| crystal | symmetry | system | functional | remark | result | experiment |
|---|---|---|---|---|---|---|
| AuTlBr4 | C2/m | -2.25% biaxial strain in the (010) plane | rVV10 | without LO-TO splitting | highest Γ-point phonon frequency 223 cm^-1 | - |
| SnPb2F8 | #12 | - | PBEsol | - | average volume per atom 16.6 Å³/atom | - |
| Mo2WNbSe8 | #25 | - | HSE06+D3(BJ) | - | formation energy from the elements -0.77 eV/atom | - |
| NiPtAgTa | #119 | - | PBEsol | - | elastic tensor component C13 189.7 GPa; elastic tensor component C33 321.5 GPa; elastic tensor component C44 103.7 GPa; Drude plasma energy ħω_p averaged over directions 3.516 eV; ab-plane unscreened plasma frequency 4.122 eV; unscreened plasma frequency along c 1.762 eV | - |
| Mo2Si | #140 | - | HSE06 | - | density of electronic states g(E) within roughly 0.4 eV on either side of the Fermi level 0.554 states/eV per atom; highest Gamma-point phonon wavenumber of the calculated cell 474.9 cm^-1 | - |
| Zn5Hg2S4Se3 | #160 | - | Stillinger-Weber (force field) | - | bulk modulus B 75 GPa | - |
| SrPbF6 | R-3 | - | SevenNet-l3i5 (machine-learned potential) | - | formation energy from the elements -2.74 eV/atom | - |
| B4 ZnO | - | -1% uniaxial strain along [1-100] | HSE06 | - | calculated lowest direct band-gap energy E_dir 2.342 eV | unstrained ZnO (P63mc): band gap = 3.44 eV |
| Be3Zn5S7Se | P3m1 | - | PBEsol | - | total (electronic + ionic) dielectric constant 8.6 | - |
| Sn2CdPbSb4 | #82 | +0.8% biaxial strain in the (001) plane | r2SCAN+rVV10 | - | average volume per atom 37.4 Å³/atom | - |
| WMoC2 | Amm2 | - | r2SCAN | - | average volume per atom 10.4 Å³/atom | - |
| SrNa2GeI6 | #146 | on the lattice of Na2SrSnI6 | PBEsol | - | lowest optical-branch frequency at the BZ center (negative for an imaginary mode) 33.54 cm^-1; average high-frequency dielectric constant 4.416; directionally averaged long-wavelength refractive index 2.101; birefringence Δn (ne − no) 0.026 | - |
| Sb2S3 | #14 | +1.6% biaxial strain in the (010) plane | rVV10 | without LO-TO splitting | highest Γ-point phonon frequency 319 cm^-1 | - |
| NiPtLa2B2N2 | #115 | - | HISS+SOC | - | density of electronic states g(E) within roughly 0.2 eV on either side of the Fermi level 0.264 states/eV per atom | - |
| Al3P2As | I-4m2 | - | PET-MAD-S 1.6 (machine-learned potential) | without LO-TO splitting | highest Γ-point phonon frequency 444 cm^-1 | - |
| Sr4N2Se | #63 | - | r2SCAN | without LO-TO splitting | highest Γ-point phonon frequency 445 cm^-1 | - |
| TaScP2 | #141 | - | HSE06 | - | density of electronic states g(E) within roughly 0.2 eV on either side of the Fermi level 0.382 states/eV per atom | - |
| Sr4GeTeI2 | #10 | -1.5% uniaxial strain along [100] | r2SCAN-L | - | average volume per atom 38.2 Å³/atom | - |
| GaCo3Mg2 | #166 | -2% biaxial strain in the (0001) plane | r2SCAN | without LO-TO splitting | highest Γ-point phonon frequency 358 cm^-1 | - |
| rock-salt NbC | Fm-3m | - | r2SCAN | - | average volume per atom 11.3 Å³/atom | volume = 11.16 Å³/atom (diffraction) |
| Cd3TeS2 | #5 | - | r2SCAN+rVV10 | - | formation energy from the elements -0.63 eV/atom | - |
| CuTaTi2 | #123 | - | OFR2 | - | density of electronic states g(E) within roughly 0.2 eV on either side of the Fermi level 1.251 states/eV per atom; average electron speed at the Fermi level 3.153 10⁵ m/s | - |
| rhombohedral NbKO3 | - | -1% biaxial strain in the (11-20) plane | r2SCAN+D3(BJ) | - | total (electronic + ionic) dielectric constant 56.1 | unstrained NbKO3 (Amm2): static permittivity = 700 (293 K, approximate value) |
| Sn3GeO4 | P1 | - | DD-PBE0 | - | calculated band gap 2.52 eV | - |
| Sn2Pb2SSe3 | #25 | -0.75% uniaxial strain along [010] | PBEsol | - | strain energy 0.685 meV atom⁻¹; σ (uniaxial, tension positive) -1.115 GPa | - |
| YLaTe2N6 | #38 | - | PET-OMAD-S (machine-learned potential) | - | lowest optical-branch frequency at the BZ center (negative for an imaginary mode) 31.98 cm^-1 | - |
| BiAsO4 | Pbcn | - | PET-OMat-S (machine-learned potential) | - | average volume per atom 13.6 Å³/atom | BiAsO4 (P21/c): volume = 13.35 Å³/atom (diffraction) |
| Cr3Si-type SnMo3 | - | -1% biaxial strain in the (001) plane | LDA (VWN) | - | calculated band gap 0.00 eV | - |
| MnCo2Al | Fm-3m | +2.4% biaxial strain in the (111) plane | AM05 | - | average volume per atom 11.5 Å³/atom | - |
| ordered Zr0.5Ti1.5Ge | #107 | - | optB88-vdW | - | formation energy from the elements -0.61 eV/atom | - |
| SrS3 | #113 | - | TASK | - | calculated lowest direct band-gap energy E_dir 2.314 eV | - |
| SnGeSi | #156 | - | LDA | - | average volume per atom 24.5 Å³/atom | - |